Calculated properties

Calculations on Ni substituting for Si (4-fold site) in Pt2Si3 (space group P63/mmc) (1 in 18) with hybrid DFT (HSE06) (remark: doubtful: it includes the strain energy of another functional's geometry) yield an energy of substitution of 0.49 eV.
Calculations on Sr2MnPt3Si4 (space group C222) with optB86b-vdW yield a DOS near EF (about ±0.4 eV) of 0.537 states/eV per atom, a DOS spin polarization near EF of -5.50 % and a maximum local spin moment of 2.955 μB.
With MACE-MPA-0+D3(BJ) (machine-learned potential), we obtain for Y3NbO7 (space group C2221, orthorhombic) a B0 of 141 GPa.
With r2SCAN+rVV10, we obtain for Sn2GeBr6 (space group P-31m, trigonal) a D_calc of 4.503 g/cm^3, an average nearest-neighbor distance ⟨dNN⟩ of 2.865 Å, a length of lattice vector a of 7.269 Å, a unit-cell edge length c of 6.362 Å and a mean interatomic distance between tin and its 6 nearest neighbouring atoms of 2.988 Å.
Calculations on NbCr6Ge6 (space group P6/mmm, hexagonal) with DFT-PBEsol yield a ΔHf of -0.15 eV per atom.
With DFT-PBEsol, we obtain for the (11-20) surface of SnGe4S2Te3 (space group R3m) (6.1 Å film) a surface energy σ of 0.41 J/m^2.
Calculations on In substituting for Ge (In(Ge)) (site 3 of 3) in K2Cu3Ge5O14 (space group P-1, triclinic) (1/5 substitution) with DFT (r2SCAN) yield a cell spin magnetic moment of 2 μB and a maximum local spin moment of 0.643 μB.
Calculations on ordered Ir2RhCoAl3.5Ga0.5 (space group Cm, monoclinic) (dopant pair: middle) with PET-OMAD-S (machine-learned potential) (remark: doubtful: the cell, or its vacuum, may be too small for this result) yield a pair interaction energy (negative = attractive) of 0.023 eV.
Calculations on Sb substituting for Te (site 3 of 8) in HfZr2PtTe8 (space group P3m1) (1 in 32) with vdW-DF-C09 (remark: doubtful: it includes the strain energy of another functional's geometry) yield an energy of substitution of 1.27 eV.
With TASK, we obtain for the (100) surface of BaPt2Ga2 (space group P4/nmm) (8.9 Å film) a calculated bandgap energy of 0.00 eV.
Calculations on a neutral Ga vacancy (V(Ga)) (site 3 of 4) in Ga4Al2BP7 (space group R3m, rhombohedral) (pure-element reservoirs, 56-atom supercell) with PET-OMat-S (machine-learned potential) yield a defect formation energy of 3.89 eV.
Calculations on a neutral Ca-on-In antisite (Ca(In)) in Ca4Zn3In (space group I4/mmm, tetragonal) (pure-element reservoirs, 32-atom supercell) with MACE-MPA-0 (machine-learned potential) yield a defect formation energy of 1.57 eV.
Calculations on Ca2Ir2Ga (space group Immm) with DFT-PBEsol (remark: without LO-TO splitting) yield a highest Γ-point phonon frequency of 235 cm-1.
Calculations on Li substituting for Zn (Li(Zn)) in TiAu3Zn2 (space group P4/mmm, tetragonal) (1/8 substitution) with DFT (r2SCAN) yield a length of lattice vector a of 3.078 Å, a unit-cell edge length c of 10.13 Å, a ⟨dNN⟩ (dopant site, 14-fold coordination) of 2.906 Å and a volume change per atom of -0.524 %.
With DFT (LDA), we obtain for SrMgAl4 (space group P6/mmm) a DOS near EF (about ±0.2 eV) of 0.511 states/eV per atom.
Calculations on the (11-20) facet of Ti2NbAl3 (space group P-3m1, trigonal) (4.5 Å thick layer) with DFT (r2SCAN) yield a DOS near EF (about ±0.2 eV) of 0.971 states/eV per atom.
With DFT (r2SCAN), we obtain for NiTl6 (space group P4/mmm, tetragonal) a cell volume per atom of 26.8 Å³/atom.
Calculations on P substituting for S (P(S)) (1-fold site) in BiSbOS2 (space group P4/nmm, tetragonal) (doped with 12.5% phosphorus) with r2SCAN+D4 (remark: doubtful) yield a cell spin magnetic moment of 0.250 μB and a maximum local spin moment of 0.087 μB.
With DFT (r2SCAN), we obtain for NbVCrCo (space group I4/mmm, tetragonal) (remark: doubtful) a cell volume per atom of 13.6 Å³/atom.
Calculations on Ir substituting for Li (Ir(Li)) (3-fold site) in anticotunnite lithia (doped with 6.25% iridium) with DD-RSH-CAM yield a calculated largest gap near EF of 5.808 eV and a calculated ε(lowest unoccupied) − ε(highest occupied) of 5.808 eV. In experiments on undoped Li2O (Fm-3m), the optical gap is 6.6 eV (optical absorption).
With DFT (r2SCAN), we obtain for Ru substituting for Ir in Ir2CuZn5 (space group I4/mmm) (1 in 8) a DOS near EF (about ±0.4 eV) of 0.326 states/eV per atom.
Calculations on the (0001) surface of Hf3ZrIn3 (space group P63/m) (7.5 Å film) with hybrid DFT (HSE06) yield a calculated bandgap energy of 0.00 eV.
Calculations on Pd substituting for Ca (Pd(Ca)) in davemaoite (calcium metasilicate) (space group Pm-3m, cubic) (1/8 substitution) with DFT (r2SCAN) (remark: doubtful: the cell's symmetry or starting geometry may have kept it from a lower structure) yield a ⟨dNN⟩ (dopant site, 12-fold coordination) of 2.544 Å.
With DFT (r2SCAN), we obtain for MnAlF5 (space group Cmcm, orthorhombic) a maximum local spin moment of 4.368 μB. In experiments on MnAlF5 (phase not stated), the ordered moment is 4.05 μB (for Mn, 1.2 K).
Calculations on a neutral Mo vacancy (V(Mo)) in ordered W0.625Mo0.375 (space group R32, rhombohedral) (supercell size: 32 atoms, chemical potential limit: W-rich) with hybrid DFT (HSE06) (remark: doubtful: it includes the strain energy of another functional's geometry) yield a defect formation energy of 4.60 eV.
Calculations on an isolated sheet of FeC6Sn2N6 (space group P-3, trigonal) (2 layers thick) with TM (remark: doubtful: the result may have an error that comes from the set-up or the analysis) yield a CBM depth below vacuum of 2.25 eV.
Calculations on a neutral Ti vacancy (V(Ti)) (site 1 of 2) in Ti4AlSiC2 (space group P-6m2, hexagonal) (supercell size: 32 atoms) with HISS yield a DOS near EF (about ±0.4 eV) of 0.297 states/eV per atom.
Calculations on Ni substituting for Si (Ni(Si)) in La4Si2Sb (space group I-42d, tetragonal) (1/8 substitution) with DFT (r2SCAN) yield a DOS near EF (about ±0.4 eV) of 0.657 states/eV per atom.
Calculations on CoPtSe4 (space group P1, triclinic) with r2SCAN+rVV10 yield a DOS near EF (about ±0.4 eV) of 0.370 states/eV per atom.
With MACE-MPA-0 (machine-learned potential), we obtain for BaCaSb (space group P4/nmm, tetragonal) a lowest zone-centre optic mode frequency (negative when imaginary) of 43.47 cm-1.
With PET-OMAD-S (machine-learned potential), we obtain for Hf3Zr4TiN8 (space group P3m1) an elastic constant C44 of 131.6 GPa and a VRH Poisson's ratio of 0.247.
Calculations on LaAgOSe (space group P4/nmm, tetragonal) with HISS+SOC yield a calculated direct band gap of 2.457 eV and a hole effective mass (harmonic mean over directions) of 0.515 m_e.